Calculated properties

According to HSE, a neutral vacant N site (site 2 of 3) in Al₄N₃P (Pm, No. 6) (32 atoms per supercell) (remark: doubtful) has a calculated widest DOS gap near the Fermi level E_F of 0.545 eV, a total spin magnetic moment of the cell of 0.500 μB and a max. atomic spin moment m_s of 0.063 μB.
According to HSE06@PBE, Ga2AlP3 (P3m1) has a calculated widest DOS gap near the Fermi level E_F of 2.175 eV and a calculated energy of the lowest unoccupied state relative to the highest occupied state of 2.175 eV.
At the LDA level, Cd substituting for In in delafossite AgInO2 (R-3m) (1 in 7) shows a calculated widest DOS gap near the Fermi level E_F of 0.274 eV and a calculated energy of the lowest unoccupied state relative to the highest occupied state of 0.000 eV. In the lab, undoped AgInO2 (α, delafossite, R-3m) shows a band gap of 1.92 eV.
At the PBEsol0 level, neutral Si on the Ge site (site 3 of 5) in Sn₂Ge₅Si (Pmm2, No. 25) (32 atoms per supercell) shows a calculated widest DOS gap near the Fermi level E_F of 0.756 eV and a calculated energy of the lowest unoccupied state relative to the highest occupied state of 0.756 eV.
At the r²SCAN level, Hg substituting for Ga in Ga₂CaAs₂ (P6₃/mmc, No. 194) (1 in every 28 substituted) shows a calculated widest DOS gap near the Fermi level E_F of 0.236 eV and a calculated energy of the lowest unoccupied state relative to the highest occupied state of 0.000 eV.
According to DD-RSH-CAM, a neutral vacant N site (site 1 of 5) in Al₃Ga₂N₅ (R3m, No. 160) (40 atoms per supercell) (remark: doubtful: the k-mesh, or the interpolation on it, may be too coarse) has a calculated widest DOS gap near the Fermi level E_F of 2.072 eV, a total spin magnetic moment of the cell of 0.500 μB and a max. atomic spin moment m_s of 0.072 μB. In experiments on Al3Ga2N5 (alloy, P63mc), the band gap is 5.0 eV (film, 10 K, band-edge photoluminescence peak).
At the HLE17 level, Pb₄Mg₂S₅Se (Pmm2, No. 25) shows a calculated widest DOS gap near the Fermi level E_F of 1.417 eV and a calculated energy of the lowest unoccupied state relative to the highest occupied state of 1.417 eV.
At the TPSSh level, neutral Te on the Sr site (next to 2 Ge, 3 I and 1 Te) in Sr₄GeTeI₂ (P2/m, No. 10) (32 atoms per supercell) shows a calculated widest DOS gap near the Fermi level E_F of 0.928 eV and a calculated energy of the lowest unoccupied state relative to the highest occupied state of 0.928 eV.
According to GW (G0W0@HSE06), Hf substituting for Zr in zirconium monosulfide (I4₁md, No. 109) (1 in every 18 substituted) has a calculated widest DOS gap near the Fermi level E_F of 0.345 eV and a calculated energy of the lowest unoccupied state relative to the highest occupied state of 0.345 eV. When undoped ZrS (NaCl type, Fm-3m) is measured, the band gap is 0 eV (a metal, no gap).
At the HSE level, Be substituting for Ge (6-fold site) in gamma-Ge3N4 (Fd-3m) (1 in 12) shows a calculated widest DOS gap near the Fermi level E_F of 3.151 eV and a calculated energy of the lowest unoccupied state relative to the highest occupied state of 3.151 eV.
According to r²SCAN+D3(BJ)-ATM, neutral interstitial O in Zn₄S₃Te (Cm, No. 8) (32 atoms per supercell) has a calculated widest DOS gap near the Fermi level E_F of 1.395 eV and a calculated energy of the lowest unoccupied state relative to the highest occupied state of 1.395 eV.
At the DD-r²SCANH level, ZnO (I4cm) shows a calculated widest DOS gap near the Fermi level E_F of 3.650 eV and a calculated energy of the lowest unoccupied state relative to the highest occupied state of 3.650 eV. As measured, ZnO (P63mc) has a band gap of 3.37 eV (300 K).
At the HSE level, Ru substituting for Cu in chalcopyrite copper gallium selenide (I-42d, No. 122) (1 in every 10 substituted) shows a calculated widest DOS gap near the Fermi level E_F of 1.040 eV, a calculated energy of the lowest unoccupied state relative to the highest occupied state of 1.040 eV, a total spin magnetic moment of the cell of 3 μB and a max. atomic spin moment m_s of 2.068 μB. In experiments on undoped CuGaSe2 (chalcopyrite, I-42d), the band gap is 1.68 eV.
At the PBE0 level, S substituting for O (4-fold site) in Zr₃SiO₈ (I-42m, No. 121) (1 in every 32 substituted) shows a calculated widest DOS gap near the Fermi level E_F of 5.316 eV and a calculated energy of the lowest unoccupied state relative to the highest occupied state of 5.316 eV.
According to rSCAN, Fe₂TiBa₃O₉ (P-3m1, No. 164) has a calculated widest DOS gap near the Fermi level E_F of 0.572 eV and a calculated energy of the lowest unoccupied state relative to the highest occupied state of 0.000 eV.
At the HSE level, Zn3Ga2Ge3N8 (P-4) shows a calculated widest DOS gap near the Fermi level E_F of 2.751 eV and a calculated energy of the lowest unoccupied state relative to the highest occupied state of 2.751 eV.
According to DD-PBE0, a neutral vacant F site in KGeF₂Cl (P2₁/m, No. 11) (40 atoms per supercell) (remark: doubtful) has a calculated widest DOS gap near the Fermi level E_F of 3.319 eV.
At the LDA level, a neutral Al-on-P antisite in Al4PAs3 (I-42m) (64-atom cell) (remark: doubtful: the moment doesn't fit the electron count, so bands are partly filled on this k-mesh) shows a calculated widest DOS gap near the Fermi level E_F of 0.406 eV and a calculated energy of the lowest unoccupied state relative to the highest occupied state of 0.000 eV.
At the rVV10 level, Cl substituting for Br in ytterbium oxybromide (P4/nmm, No. 129) (1 in every 8 substituted) shows a calculated widest DOS gap near the Fermi level E_F of 3.944 eV and a calculated energy of the lowest unoccupied state relative to the highest occupied state of 0.000 eV.
At the SOGGA level, Al substituting for Ga in GaIn₂N₃ (Cc, No. 9) (1 in every 6 substituted) shows a calculated widest DOS gap near the Fermi level E_F of 0.377 eV and a calculated energy of the lowest unoccupied state relative to the highest occupied state of 0.377 eV.
According to EV93, SiN₂ (Pa-3, No. 205) has a calculated widest DOS gap near the Fermi level E_F of 5.410 eV and a calculated energy of the lowest unoccupied state relative to the highest occupied state of 5.410 eV.
At the HSE level, Ga₆InAs₃Sb₄ (Imm2, No. 44) shows a calculated widest DOS gap near the Fermi level E_F of 0.520 eV and a calculated energy of the lowest unoccupied state relative to the highest occupied state of 0.520 eV.
At the r²SCAN level, Zn₃MgS₂Se₂ (R3m, No. 160) shows a calculated widest DOS gap near the Fermi level E_F of 2.073 eV and a calculated energy of the lowest unoccupied state relative to the highest occupied state of 2.073 eV.
At the SCAN+rVV10 level, Hg substituting for Zn in zinc telluride (P6₄22, No. 181) (with 3.7% mercury) shows a calculated widest DOS gap near the Fermi level E_F of 0.550 eV and a calculated energy of the lowest unoccupied state relative to the highest occupied state of 0.550 eV. When undoped ZnTe (zinc blende, F-43m) is measured, the band gap is 2.25 eV.
At the DD-r²SCANH level, a neutral vacant Te site (next to 4 Zn) in Zn₂MgSe₂Te (P3m1, No. 156) (48 atoms per supercell) shows a calculated widest DOS gap near the Fermi level E_F of 1.709 eV and a calculated energy of the lowest unoccupied state relative to the highest occupied state of 1.709 eV.
According to r²SCAN+rVV10, Ge substituting for Al (site 1 of 4) in Al₆As₅Sb (Pmm2, No. 25) (1 in every 12 substituted) has a calculated widest DOS gap near the Fermi level E_F of 0.742 eV and a calculated energy of the lowest unoccupied state relative to the highest occupied state of 0.000 eV.
At the HSE level, Au substituting for Cd in Cd2Si2PAs3 (C2) (1 in 8) shows a calculated widest DOS gap near the Fermi level E_F of 1.380 eV and a calculated energy of the lowest unoccupied state relative to the highest occupied state of 0.000 eV.
At the HSE level, Gd substituting for V in tetragonal LaVO4 (I41/amd) (1 in 6) shows a calculated widest DOS gap near the Fermi level E_F of 1.868 eV, a calculated energy of the lowest unoccupied state relative to the highest occupied state of 1.370 eV, a total spin magnetic moment of the cell of 5 μB and a max. atomic spin moment m_s of 6.662 μB. Experimentally, LaVO4 (P21/c) has an optical gap of 3.4 eV (roughly, from a Tauc plot that assumes an indirect gap, at room temperature, by diffuse reflectance, on a polycrystal).
At the r²SCAN+rVV10 level, Au substituting for Cu in Cu₂AgPS₄ (Pmn2₁, No. 31) (1 in every 8 substituted) shows a calculated widest DOS gap near the Fermi level E_F of 1.589 eV and a calculated energy of the lowest unoccupied state relative to the highest occupied state of 1.589 eV.
According to HSE, ReO3-type tungsten(VI) oxide has a calculated widest DOS gap near the Fermi level E_F of 1.702 eV and a calculated energy of the lowest unoccupied state relative to the highest occupied state of 1.702 eV. Measurements on WO3 (P21/c) find a band gap of 2.6 eV (bulk).
At the HSE level, Cd substituting for Ga in chalcopyrite copper gallium telluride (I-42d, No. 122) (1 in every 10 substituted) shows a calculated widest DOS gap near the Fermi level E_F of 1.265 eV and a calculated energy of the lowest unoccupied state relative to the highest occupied state of 0.000 eV. As measured, undoped CuGaTe2 (chalcopyrite, I-42d) has a band gap of 1.24 eV.
According to HSE, a neutral Br self-interstitial in Bi₂CsBr₇ (P-1, No. 2) (40 atoms per supercell) has a calculated widest DOS gap near the Fermi level E_F of 1.885 eV, a calculated energy of the lowest unoccupied state relative to the highest occupied state of 1.885 eV, a total spin magnetic moment of the cell of 1 μB and a max. atomic spin moment m_s of 0.495 μB.